Calculated properties

| crystal | symmetry | case | theory | remark | highest optical phonon frequency at Γ [cm-1] | measured |
|---|---|---|---|---|---|---|
| RbBr | Pm3̄m, #221 | - | PBEsol+D3(BJ) | without LO-TO splitting | 91 | RbBr (Fm-3m): highest zone-centre phonon = 88 cm⁻¹ (film, far-infrared transmission) |
| Cs₂SeBr₆ | Fm3̄m, #225 | (001) in-plane biaxial strain of +1% | r²SCAN+D3(BJ)-ATM | without LO-TO splitting | 211 | - |
| Al₃AsSb₂ | P3m1, #156 | - | DFT (PBEsol) | without LO-TO splitting | 357 | - |
| Sc2PCl | Fmmm | - | SevenNet-0 (machine-learned potential) | doubtful: it relaxed to a cell whose proportions differ from the given one's by over 8%; without LO-TO splitting | 333 | - |